| Crystal | Symmetry | Case | Method | Remark | Static dielectric constant | experiment |
|---|---|---|---|---|---|---|
| ScRhZn4 | F-43m | +1.2% uniaxial strain along [001] | PBEsol | doubtful | 59 | - |
| tetragonal LiGaI4 | #82 | - | PBEsol | doubtful: it relaxed to a cell whose proportions differ from the given one's by over 8% | 6 | - |
| monoclinic SrH2PbO2BrCl | #8 | ε_[100] = +3%, uniaxial | PBEsol | - | 14 | - |
| orthorhombic RbKAuAs | #40 | under 1.5 GPa pressure | r2SCAN | doubtful | 11 | - |
| monoclinic TaNO | #12 | ε_[001] = -3%, uniaxial | r2SCAN | - | 37 | - |
| layered LiNbO2 | - | ε_[11-20] = -1%, uniaxial | r2SCAN | - | 15 | - |
| ZnAl2SeTe3 | P1 | -1.5% uniaxial strain along [001] | PBEsol | - | 11 | - |
| MgZnPt2O6 | R3 | - | r2SCAN+D3(BJ) | - | 12 | - |
| rhombohedral Ba2LiO2Br | #166 | constrained to the Sr2LiO2Br lattice | PBEsol | - | 9 | - |
| tetragonal K2MgGeSe4 | #121 | - | r2SCAN | - | 8 | - |
| Zn2GeO4 | I-42m | on the lattice of Zn2SiO4 | PBEsol | - | 7 | unstrained Zn2GeO4 (R-3): static permittivity = 7.02 (polycrystal, infrared dispersion analysis) |
| triclinic AlInTeS5 | #1 | - | PBEsol | - | 17 | - |
| Sr2PCl | R-3m | - | PBEsol | - | 14 | - |
| tetragonal KN3 | #140 | - | PBEsol | - | 6 | static permittivity = 6.9 |
| Ba2CuAg3O4 | C2/m | - | PBEsol | - | 18 | - |
| MgSc2GeO6 | R3 | - | r2SCAN | - | 15 | - |
| LiO | P42/mnm | at 12 GPa | LDA | - | 12 | - |
| InGeO3 | P-31m | - | LDA | - | 9 | - |
| α-cristobalite GeO2 | P41212 | +3% biaxial strain in the (110) plane | r2SCAN+D3(BJ)-ATM | - | 5 | unstrained GeO2 (phase not stated): static permittivity = 7.44 (in the basal plane, 298 K, infrared) |
| tetragonal Cu2GaBSe4 | #82 | - | PBEsol | doubtful | 12 | - |
| PbSnO3 | R-3 | at 6 GPa | PBEsol | - | 16 | PbSnO3 (phase not stated) at ambient pressure: static permittivity = 12 (ceramic, 293 K, at 1 MHz, high dielectric loss) |
| monoclinic ZrGeO4 | #12 | - | PBEsol | - | 16 | - |
| tetragonal Cd4SnSiO8 | #82 | - | r2SCAN+D3(BJ)-ATM | - | 16 | - |
| Mg4ZnSe5 | R3m | at 3 GPa | r2SCAN | - | 7 | - |
| GaHBr | Immm | - | PBEsol | doubtful | 21 | - |
| trigonal CaMg5P4 | #164 | - | PBEsol | - | 18 | - |
| double perovskite Ba2CdWO6 | #225 | - | r2SCAN | - | 32 | - |
| rhombohedral NaSr2O6I | #148 | - | r2SCAN+D4 | - | 12 | - |
| rhombohedral RbSrCaO6I | #146 | under 10 GPa pressure | r2SCAN+D4 | - | 9 | - |
| Zn3AsBr2Cl | Pm | - | r2SCAN | - | 8 | - |
| trigonal LaY2LuO6 | #156 | - | r2SCAN+D3(BJ) | - | 20 | - |
| orthorhombic Mg2ThS4 | #65 | - | r2SCAN | - | 22 | - |